DFT results

Compound & Symmetry & Case & Functional & Remark & Theoretical bandgap [eV] & measured \\
\hline
Al8P7As & P3m1 & - & HSE06 hybrid DFT & - & 2.4 & - \\
Ba2Sr3Pd & Immm & -2.4% biaxial strain in the (001) plane, other dimensions held & DFT (PBEsol) & - & 0.0 & - \\
SiSO & I212121 & - & HSE12s & - & 4.8 & - \\
NaAgPo & #129 & - & M06-SX & - & 0.4 & - \\
K4GaBr5 & I4 & +3% biaxial strain in the (001) plane, other dimensions held & r2SCAN meta-GGA & - & 4.0 & - \\
Ga$_{2}$SeTe$_{2}$ & #44 & at a pressure of 2 GPa & HSE06 hybrid DFT & - & 1.8 & Ga2SeTe2 (defect zincblende, vacancies without long-range order, F-43m) at ambient pressure: band gap 1.27 eV (optical transmission and reflectance) \\
LaPdSn & P-6m2 & - & optB88-vdW & - & 0.0 & - \\
Hg$_{3}$SSe$_{2}$ & #156 & [11$\bar{2}$0] axis strained uniaxially by -1.6% & PBE0 & doubtful: the k-mesh, or the interpolation on it, may be too coarse & 0.5 & - \\
LiNi2IO6 & R3 & - & HSE06 hybrid DFT & - & 3.8 & - \\
tetradymite-type Sb$_{2}$SeTe$_{2}$ & #166 & +4.5% [1$\bar{1}$00]/[0001] shear strain & r2SCAN+rVV10 & doubtful: the gap is so narrow that the bands may be crossed or inverted & 0.1 & unstrained Sb2SeTe2 (R-3m): band gap 0.34 eV (296 K, optical transmission) \\
Al2B4N5P & R3 & - & r2SCAN meta-GGA & - & 3.9 & - \\
MgSe & P42/mnm & - & HSE06 hybrid DFT & - & 3.6 & MgSe (zinc blende, F-43m): band gap 4.05 eV (300 K) \\
TiMoAl2 & Imm2 & - & HSE06 hybrid DFT & - & 0.0 & - \\
gold copper gallium oxide (AuCuGa$_{2}$O$_{4}$) & #187 & - & LDA+U & - & 0.3 & - \\
TaWV2S8 & Pmm2 & +1.6% biaxial strain in the (010) plane & HSEsol & - & 0.0 & - \\
YSc2GaN4 & Pm & - & r2SCAN0 & - & 3.8 & - \\
SnGeP$_{2}$ & #122 & - & MS0 & - & 0.0 & - \\
In$_{5}$AsSb$_{4}$ & #82 & - & HSE12 & - & 0.5 & - \\
TaMnCoAl & F-43m & at 3 GPa & evGW0@r2SCAN & - & 0.3 & - \\
ScPd2CuGa2 & P-3m1 & - & DFT (PBEsol) & - & 0.0 & - \\
Cd$_{2}$SSe & #160 & biaxial ε$_{∥}$ = -1.5%, (0001) plane & MS1 & - & 1.1 & - \\
barium disulfide & #140 & biaxial ε$_{∥}$ = +0.5%, (001) plane & vdW-DF2 & - & 1.5 & BaS2 (C2/c): band gap 2.72 eV (nanostructure, diffuse reflectance) \\
Ca$_{5}$MgSSe$_{5}$ & #8 & - & WC & - & 2.1 & - \\
Hf$_{2}$ZrGa$_{3}$ intermetallic & #65 & - & optB88-vdW & - & 0.0 & - \\
rhombohedral aluminium carbide & - & [1$\bar{1}$00] axis strained uniaxially by -3% & DD-r2SCANH & - & 2.0 & unstrained Al4C3 (R-3m): band gap 3.0 eV (approximate value) \\
S1 Se1 Te1 Zn3 & Cm, No. 8 & +3.38% shear strain between [001] and [010] & r2SCANh & - & 2.2 & - \\
smithsonite (zinc(II) carbonate) & #167 & biaxial ε$_{∥}$ = -2%, (11$\bar{2}$0) plane & DFT (PBEsol) & - & 3.6 & - \\
2H-SiC & P63mc & +1.2% uniaxial strain along [1-100] & evGW0@r2SCAN & - & 3.3 & unstrained SiC (2H, P63mc): band gap 3.2 eV \\
TaWNb intermetallic & #38 & - & DFT (PBEsol) & - & 0.0 & - \\
RbO$_{2}$Cl & #63 & - & r2SCAN+D4 & - & 2.8 & - \\
H$_{2}$HgNCl & #51 & [010] axis strained uniaxially by -0.5% & evGW@r2SCAN & - & 5.5 & - \\
germanium(II) oxide & #44 & - & r2SCAN+rVV10 & - & 2.6 & - \\